{"formula": "BeTe3Zn2", "sg": "P3m1", "xc": "GW (G0W0@HSE06)", "computed direct gap Eg,dir [eV]": 3.223}
{"formula": "B1 zinc monoxide", "case": "+1.8% shear strain between [110] and [001]", "xc": "rMGGAC", "computed direct gap Eg,dir [eV]": 2.964, "experiment": "unstrained ZnO (wurtzite, P63mc): band gap = 3.38 eV"}
{"formula": "SrCaPb2O6", "sg": "Pmc21", "xc": "HSE06", "computed direct gap Eg,dir [eV]": 1.563}
{"formula": "VFe4AlSi2", "sg": "R-3m", "xc": "HSE06", "computed direct gap Eg,dir [eV]": 1.701}
{"formula": "AlGaS2Se", "sg": "Cm", "case": "-2.4% uniaxial strain along [010]", "xc": "DD-PBE0", "computed direct gap Eg,dir [eV]": 3.248}
{"formula": "Be2F5Rb", "sg": "C2", "case": "+3% shear strain between [010] and [100]", "xc": "PBEsol", "computed direct gap Eg,dir [eV]": 7.246}
{"formula": "InO6Sr2Ta", "sg": "Fm-3m", "xc": "PBEsol+SOC", "computed direct gap Eg,dir [eV]": 4.195, "experiment": "InO6Sr2Ta (P21/c): band gap = 3.84 eV (powder, diffuse reflectance)"}
{"formula": "CsF4KRb2", "sg": "Imm2", "case": "on the lattice of CsRb2AgF4", "xc": "HSE06", "computed direct gap Eg,dir [eV]": 6.754}
{"formula": "strontium orthogermanate", "sg": "I4/mmm", "case": "+1.5% biaxial strain in the (001) plane, other dimensions held", "xc": "GLLB-SC", "computed direct gap Eg,dir [eV]": 5.291}
{"formula": "Mo3S6Te2W", "sg": "P3m1", "xc": "rVV10", "computed direct gap Eg,dir [eV]": 1.218}
{"formula": "AsB2K6P3", "sg": "P1", "xc": "mBJ", "computed direct gap Eg,dir [eV]": 2.816}
{"formula": "ClHIK", "sg": "Pm", "case": "at 2 GPa", "xc": "PBEsol+D3(BJ)", "computed direct gap Eg,dir [eV]": 3.720}
{"formula": "B2GeMgN4", "sg": "I-42m", "case": "-1.2% uniaxial strain along [100]", "xc": "evGW0@r2SCAN", "computed direct gap Eg,dir [eV]": 4.695}
{"formula": "GeINaO6", "sg": "P312", "case": "-3% biaxial strain in the (0001) plane", "xc": "AM05", "computed direct gap Eg,dir [eV]": 3.197}
{"formula": "AlAsIn2P2", "sg": "P3m1", "case": "-4.5% biaxial strain in the (0001) plane", "xc": "HSE06", "computed direct gap Eg,dir [eV]": 1.763}
{"formula": "BiP3", "sg": "R3", "xc": "HSE06", "computed direct gap Eg,dir [eV]": 1.163}
{"formula": "K4NbO12Ta3", "sg": "Im-3m", "xc": "HSE06", "computed direct gap Eg,dir [eV]": 3.373}
{"formula": "Ag2CaSiTe4", "sg": "I-42m", "xc": "DD-RSH-CAM", "computed direct gap Eg,dir [eV]": 2.255}
{"formula": "Li3NaS4Sr2", "sg": "Cm", "xc": "WC+SOC", "computed direct gap Eg,dir [eV]": 3.332}
{"formula": "AgInP2SSe5", "sg": "P1", "xc": "BEEF-vdW", "computed direct gap Eg,dir [eV]": 0.908}
{"formula": "TiSiC2", "sg": "P-4m2", "case": "at 3 GPa", "xc": "HSE06", "computed direct gap Eg,dir [eV]": 1.539}
{"formula": "Al2As5BGaIn", "sg": "Cm", "case": "+1% biaxial strain in the (001) plane", "xc": "revPBE0", "computed direct gap Eg,dir [eV]": 2.099}
{"formula": "Cs2F5OP", "sg": "I4mm", "xc": "HSEsol", "computed direct gap Eg,dir [eV]": 6.441}
{"formula": "Cd3Hg2S5", "sg": "R3m", "case": "-3% uniaxial strain along [0001], other dimensions held", "xc": "PBEsol+D3", "computed direct gap Eg,dir [eV]": 0.465}